Computed values

DFT (PBEsol) predicts that CoAl6 [R-3m] (spins alternating (11-20) planes) has a DOS within ~0.4 eV of E_F of 0.509 states/eV per atom and a maximum site-projected spin moment of 0.000 μ_B.
DFT (PBEsol) gives monoclinic MoAu₄ [C2/m, monoclinic] a DOS within ~0.4 eV of E_F of 0.828 states/eV per atom and a maximum site-projected spin moment of 1.305 μ_B.
DFT (PBEsol) predicts that monoclinic Nb₂HfTaC₂N₂ [C2/m, monoclinic] has a DOS within ~0.4 eV of E_F of 0.337 states/eV per atom.
DFT (r2SCAN) predicts that cubic Hf₄Zr₄Mo₃WIr₄ [P4̄3m, cubic] (ε_biax = +3% in the (001) plane) has a DOS within ~0.4 eV of E_F of 0.814 states/eV per atom, an E(ε) − E(0) of 35.21 meV per atom and a ⟨σ_∥⟩ (tension positive) of 10.19 GPa.
DFT-LDA predicts that TiHf2NbO8 [Cm] (+2.4% uniaxial strain along [001]) (remark: doubtful: the average over energy may be far from the value at the Fermi level itself, and can even change the other way) has a DOS within ~0.4 eV of E_F of 0.552 states/eV per atom.
DFT (r2SCAN) gives orthorhombic TiPdGe [Pnma, orthorhombic] (ε_[001] = -0.5%, uniaxial) (remark: doubtful: the average over energy may be far from the value at the Fermi level itself, and can even change the other way) a DOS within ~0.4 eV of E_F of 0.411 states/eV per atom.
DFT-LDA predicts that Au2CuAlTe4 [Aem2] (at 1.5 GPa) has a DOS within ~0.4 eV of E_F of 0.515 states/eV per atom.
DFT-LDA gives orthorhombic Ga₂In₂B₂AsSb₅ [Pmm2, orthorhombic] a DOS within ~0.4 eV of E_F of 0.056 states/eV per atom.
DFT (PBEsol) gives SrV2O4 [Cmcm] (on the lattice of CaV2O4) a DOS within ~0.4 eV of E_F of 0.472 states/eV per atom, a Hill shear modulus of 135.1 GPa, an aggregate Young's modulus Y (VRH) of 345.8 GPa, a Hill-averaged Poisson ratio of 0.280, a polycrystalline longitudinal elastic wave velocity v_l of 8.530 km/s and a transverse acoustic velocity v_T in polycrystalline form of 4.713 km/s.
MVS gives tetragonal WTiO₄ [I4₁md, tetragonal] (remark: doubtful: the average over energy may be far from the value at the Fermi level itself, and can even change the other way) a DOS within ~0.4 eV of E_F of 0.522 states/eV per atom.
DFT (PBEsol) gives orthorhombic La₂Y₂PtCu₃ [Pmm2, orthorhombic] (Pmm2 chemical order, 25% hetero-pairs) a DOS within ~0.4 eV of E_F of 0.869 states/eV per atom and an E − E(Pmm2 order, 75% unlike pairs) of 0.045 meV per atom.
EV93 predicts that Al2PAs [P-3m1] has a DOS within ~0.4 eV of E_F of 0.185 states/eV per atom.
DFT (r2SCAN) predicts that tetragonal CoAu₂Ni₃Si₆ [P4mm, tetragonal] has a DOS within ~0.4 eV of E_F of 0.331 states/eV per atom.
vdW-DF2 predicts that ZnFeCr3AlSe8 [R3m] (remark: not the ground state) has a DOS within ~0.4 eV of E_F of 0.367 states/eV per atom, a spin polarisation in the vicinity of the Fermi level of -15.23 % and a maximum site-projected spin moment of 3.070 μ_B.
N12 gives trigonal NbMn₈Ni₃ [P3m1, trigonal] a DOS within ~0.4 eV of E_F of 1.439 states/eV per atom, a spin polarisation in the vicinity of the Fermi level of 1.33 % and a maximum site-projected spin moment of 0.563 μ_B.
DFT (PBEsol) gives HfAlPd6 [P4/mmm] a DOS within ~0.4 eV of E_F of 0.497 states/eV per atom.
vdW-DF2 gives monoclinic Ta₇VC₄ [Pm, monoclinic] a DOS within ~0.4 eV of E_F of 0.332 states/eV per atom.
hybrid DFT (HSE06) predicts that orthorhombic Ag₁₃In₃ [Amm2, orthorhombic] (+2% [100] uniaxial strain, lateral dimensions fixed) has a DOS within ~0.4 eV of E_F of 0.260 states/eV per atom, an E(ε) − E(0) of 2.444 meV per atom and an applied uniaxial stress (σ > 0 for tension) of 1.800 GPa.
hybrid DFT (HSE06) gives rhombohedral Ca₂LaAg₂In₇ [R3̄m, rhombohedral] a DOS within ~0.4 eV of E_F of 0.335 states/eV per atom.
In experiments on PtFe (P4/mmm), the ordered moment is 2.8 μB (for Fe, by neutron diffraction, on a bulk sample). In experiments on PtFe (face-centered tetragonal, P4/mmm), the magnetic anisotropy constant is 7 MJ/m³. DFT (PBEsol) gives L10 PtFe (remark: not the ground state) a DOS within ~0.4 eV of E_F of 1.184 states/eV per atom, a maximum site-projected spin moment of 2.817 μ_B, a magnetocrystalline anisotropy energy (positive for an easy axis) of -1.565 meV per atom, a magnetocrystalline anisotropy constant K (K > 0 for an easy axis) of -18.83 MJ/m³ and an orbital magnetic moment μ_L of the most magnetic species of 0.072 μ_B.
r²SCAN+D3(BJ) gives NbPt4Se8Te2 [P3m1] (+1.6% biaxial strain in the (0001) plane) a DOS within ~0.4 eV of E_F of 0.335 states/eV per atom, an E(ε) − E(0) of 5.224 meV per atom and a ⟨σ_∥⟩ (tension positive) of 2.296 GPa.
BEEF-vdW predicts that rhombohedral Nb₄WSe₁₀ [R3m, rhombohedral] has a DOS within ~0.4 eV of E_F of 0.607 states/eV per atom.
BEEF-vdW predicts that monoclinic Hf₅PbSe₈ [C2/m, monoclinic] (ε_biax = +2% in the (100) plane) has a DOS within ~0.4 eV of E_F of 0.509 states/eV per atom.
WC predicts that orthorhombic Pb₂CdSnS₄ [Imm2, orthorhombic] has a DOS within ~0.4 eV of E_F of 0.058 states/eV per atom.